Computed values

MgSb2O6 (No. 136)
functional: DFT-r2SCAN
lattice thermal conductivity along a at 300 K by the Boltzmann equation in r2SCAN: 27.51 W/(m K)
lattice thermal conductivity along b at 300 K by the Boltzmann equation in r2SCAN: 27.51 W/(m K)
lattice thermal conductivity along c at 300 K by the Boltzmann equation in r2SCAN: 33.03 W/(m K)
free path beyond which half of the heat is carried at 300 K by the Boltzmann equation in r2SCAN: 112.0 nm
mean lattice thermal conductivity with one isotope of each element at 300 K by the Boltzmann equation in r2SCAN: 29.82 W/(m K)
share of the heat-carrying phonons' scattering that is by four-phonon collisions at 300 K by the Boltzmann equation in r2SCAN: 2.6 %

Ga2SiSe (I-42d)
functional: DFT-r2SCAN
lattice thermal conductivity along a at 300 K by the Boltzmann equation in r2SCAN: 11.78 W/(m K)
lattice thermal conductivity along b at 300 K by the Boltzmann equation in r2SCAN: 11.78 W/(m K)
lattice thermal conductivity along c at 300 K by the Boltzmann equation in r2SCAN: 10.69 W/(m K)
free path beyond which half of the heat is carried at 300 K by the Boltzmann equation in r2SCAN: 114.3 nm
mean lattice thermal conductivity with one isotope of each element at 300 K by the Boltzmann equation in r2SCAN: 11.69 W/(m K)
share of the heat-carrying phonons' scattering that is by four-phonon collisions at 300 K by the Boltzmann equation in r2SCAN: 9.4 %

BiTeI (P3m1)
functional: r2SCAN+D4
lattice thermal conductivity along a at 300 K by the Boltzmann equation in r2SCAN: 3.09 W/(m K)
lattice thermal conductivity along b at 300 K by the Boltzmann equation in r2SCAN: 3.09 W/(m K)
lattice thermal conductivity along c at 300 K by the Boltzmann equation in r2SCAN: 0.64 W/(m K)
share of the heat-carrying phonons' scattering that is by four-phonon collisions at 300 K by the Boltzmann equation in r2SCAN: 10.5 %
free path beyond which half of the heat is carried at 300 K by the Boltzmann equation in r2SCAN: 22.0 nm
mean lattice thermal conductivity with one isotope of each element at 300 K by the Boltzmann equation in r2SCAN: 2.28 W/(m K)
measured: thermal conductivity 0.86 W/(m K) (in the basal plane, 295 K, less the electrons' part), thermal conductivity 1 W/(m K) (polycrystal, 300 K, less the electrons' part, laser flash with Dulong-Petit heat capacity)

YInS3 (P21/m)
functional: DFT-r2SCAN
lattice thermal conductivity along a at 300 K by the Boltzmann equation in r2SCAN: 1.32 W/(m K)
lattice thermal conductivity along b at 300 K by the Boltzmann equation in r2SCAN: 2.28 W/(m K)
lattice thermal conductivity along c at 300 K by the Boltzmann equation in r2SCAN: 1.46 W/(m K)
free path beyond which half of the heat is carried at 300 K by the Boltzmann equation in r2SCAN: 61.7 nm
mean lattice thermal conductivity with one isotope of each element at 300 K by the Boltzmann equation in r2SCAN: 1.72 W/(m K)
share of the heat-carrying phonons' scattering that is by four-phonon collisions at 300 K by the Boltzmann equation in r2SCAN: 29.4 %